Calculated properties

Within rigid-ion Morse (force field), Mg2ZnO3 [P-3m1] is found to have a volume of 9.4 Å³ per atom.
Within PBEsol, Sr2SnTiO6 [P4/mmm] (at 3 GPa) is found to have a volume of 12.4 Å³ per atom.
Ge2Sb2SeTe4 [Cm] was studied in PBEsol, where its volume equals 28.9 Å³ per atom.
Experiment gives Al2SiO5 (P-1) a volume of 9.17 Å³/atom (298 K, diffraction). kyanite (Al$_2$SiO$_5$) was studied in MACE-MPA-0 (machine-learned potential), where its volume equals 9.5 Å³ per atom.
Within SevenNet-l3i5 (machine-learned potential), ScGa$_2$AlO$_6$ (scandium gallium aluminum oxide) [R3] is found to have a volume of 10.1 Å³ per atom.
As measured, TiO2 (P42/mnm) has a volume of 10.38 Å³/atom (diffraction). TiO$_2$ (titania) [P6$_4$22] was studied in Buckingham (force field), where its volume equals 21.4 Å³ per atom.
Pb$_2$BiNbO$_6$ (lead bismuth niobium oxide) [Amm2] (-1% equibiaxial strain in (010)) was studied in MACE-MPA-0 (machine-learned potential), where its volume equals 17.4 Å³ per atom.
Within GFN1-xTB (tight binding), GeSi5N8 [Pm] (+2.4% biaxial strain in the (010) plane) is found to have a volume of 12.0 Å³ per atom.
ordered Sn$_{0.5}$Ge$_{0.25}$Si$_{0.25}$ [R3m] ([11-20] axis strained uniaxially by +1.2%) was studied in PBE, where its volume equals 29.1 Å³ per atom.
Within MACE-MPA-0+D3(BJ) (machine-learned potential), BeCd$_4$Zn$_3$O$_8$ (beryllium cadmium zinc oxide) [Pm] is found to have a volume of 13.3 Å³ per atom.
K5AgTe3 [P-62m] was studied in PBEsol, where its volume equals 42.0 Å³ per atom.
As measured, unstrained CoFe (Pm-3m) has a volume of 11.66 Å³/atom (diffraction). Within PBEsol, intermetallic CoFe [Imma] (+0.8% equibiaxial strain in (001)) is found to have a volume of 11.0 Å³ per atom.
NbW3Se8 [Pmm2] was studied in PBE+D3(BJ), where its volume equals 20.1 Å³ per atom.
Within PBEsol, Al$_3$P$_2$As [Imm2] ([001] axis strained uniaxially by +2%) is found to have a volume of 21.4 Å³ per atom.
Measurements on unstrained ZrVP (Pnma) find a volume of 15.39 Å³/atom (diffraction). ZrVP (zirconium vanadium phosphide) [Pnma] (-1% equibiaxial strain in (100)) was studied in SevenNet-l3i5 (machine-learned potential), where its volume equals 15.3 Å³ per atom.
Within PBE+D3(BJ), InAuP$_2$O$_6$ [C2] is found to have a volume of 13.2 Å³ per atom.
ordered Hf$_{0.75}$Zr$_{0.25}$N [R-3m] (+2% equibiaxial strain in (10-10)) was studied in SevenNet-l3i5 (machine-learned potential), where its volume equals 12.1 Å³ per atom.
LaNi$_2$BO$_6$ [R32] was studied in MACE-MPA-0 (machine-learned potential) (remark: doubtful: it relaxed to a cell whose proportions differ from the given one's by over 8%), where its volume equals 11.1 Å³ per atom.
Within vdW-DF-C09, CrPC [R-3m] is found to have a volume of 10.7 Å³ per atom.
Within r²SCAN+D3(BJ), TaMoS2Se2 [P3m1] is found to have a volume of 20.0 Å³ per atom.
Within MACE-MPA-0 (machine-learned potential), ScPb$_2$TaO$_6$ (scandium lead tantalum oxide) [Pmm2] (+0.5% equibiaxial strain in (001)) is found to have a volume of 14.3 Å³ per atom.
Within LDA, ordered Cd$_{0.125}$Hg$_{0.25}$Zn$_{0.625}$Te [Pm] is found to have a volume of 29.3 Å³ per atom.
Within PBE+D3(BJ), trigonal Re2S3Se [P3m1] is found to have a volume of 17.4 Å³ per atom.
Within r2SCAN, wolframite-type ScTaO4 [P2/c] (-4.5% biaxial strain in the (001) plane) is found to have a volume of 11.0 Å³ per atom.
When FeRh (Pm-3m) is measured, the volume is 13.41 Å³/atom (diffraction). B2 iron rhodium was studied in CHGNet 0.3.0 (machine-learned potential), where its volume equals 13.6 Å³ per atom.
Within rev-vdW-DF2, ReMo$_3$Se$_8$ (rhenium molybdenum selenide) [Imm2] is found to have a volume of 20.4 Å³ per atom.
Within SCAN, Hf2Nb2TiC5 [I4mm] (at 4 GPa) is found to have a volume of 11.3 Å³ per atom.
ordered In$_{0.5}$Ga$_{0.5}$P$_{0.75}$As$_{0.25}$ [Pmm2] ([100] axis strained uniaxially by -1%) was studied in PBEsol, where its volume equals 23.2 Å³ per atom.
Within PET-MAD-S 1.6 (machine-learned potential), ordered Ba$_{0.5}$Sr$_{0.5}$TiO$_3$ [Pmm2] ([001] axis strained uniaxially by +2.4%) is found to have a volume of 12.7 Å³ per atom.
ordered Hf$_{0.125}$Ti$_{0.875}$N [P2/m] (-1% equibiaxial strain in (100)) was studied in PBEsol, where its volume equals 9.5 Å³ per atom.
Experimentally, ZrO2 (P42/nmc) has a volume of 11.13 Å³/atom (diffraction). ZrO2 [P42/nmc] was studied in PET-OMat-S+D3(BJ) (machine-learned potential), where its volume equals 11.3 Å³ per atom.
Within PBE, SnWO$_5$ (tin tungsten oxide) [Pm] is found to have a volume of 14.1 Å³ per atom.